## MgZnSe2 (space group P3m1)
DFT-PBEsol results
electron effective mass: 0.14 electron masses

## PbSe (space group F-43m)
PBE+U results
computed smallest direct gap: 1.170 eV
measured: PbSe (rocksalt, Fm-3m): smallest direct gap = 0.29 eV (300 K)

## CdHg3S2Se2 (space group P3m1)
Stillinger-Weber (force field) results
volume: 26.5 Å³ per atom

## TiMoN2 (space group P-6m2)
PET-OMat-S (machine-learned potential) results
volume: 9.9 Å³ per atom

## MnNi (space group R-3m), on the lattice of RuNi
optB86b-vdW results
density of states within about 0.2 eV of the Fermi level: 1.894 states/eV per atom
mean Fermi velocity: 2.287 10⁵ m/s
spin polarisation near the Fermi level: -8.94 %
largest spin moment on one atom: 2.575 μB

## rock-salt SnTe (space group Fm-3m), +1% biaxial strain in the (001) plane
DFT-PBEsol results
remark: without LO-TO splitting
highest zone-center phonon: 31 cm⁻¹
measured: unstrained SnTe (rock salt, Fm-3m): zone-centre TO phonon = 3.2 meV (4 K)

## TiMoCN (space group P3m1)
DFT-PBEsol results
density of states within about 0.2 eV of the Fermi level: 0.362 states/eV per atom

## Mg6AuCu (space group P4/mmm)
WC results
density of states within about 0.2 eV of the Fermi level: 0.344 states/eV per atom

## TaNbN2 (space group P-3m1)
DFT-PBEsol results
remark: doubtful: it includes the strain energy of another functional's geometry
formation energy: -1.31 eV per atom

## Li7SbO6 (space group R3), +3.6% shear strain between [1-100] and [11-20]
DFT-PBEsol results
energy relative to the unstrained cell: 1.882 meV/atom
shear stress: 1.819 GPa

## ZrPtS4 (space group P2/m), +1.5% biaxial strain in the (100) plane
GW (G0W0 from PBE) results
computed smallest direct gap: 1.647 eV

## wurtzite CuCl
DFT-PBEsol results
volume: 18.6 Å³ per atom
measured: volume = 21.25 Å³/atom (diffraction)

## Fe2Pt2PdNi (space group Cm)
DFT (LDA) results
lattice constant a: 8.161 Å
lattice constant b: 3.762 Å
lattice constant c: 5.219 Å
density: 14.42 g/cm³
mean distance to the nearest neighbour: 2.589 Å
β of the conventional cell: 106.5 °

## rutile-type MnF2
DFT-PBEsol results
computed smallest direct gap: 2.247 eV
measured: band gap = 9.0 eV (rutile)

## Mo2S2SeTe (space group P3m1), -1% biaxial strain in the (0001) plane
rev-vdW-DF2 results
strain normal to the (0001) plane: 0.448 %

## MgMnSe2 (space group P-4m2)
TPSS results
remark: doubtful
hole mass (harmonic mean over directions): 1.358 m_e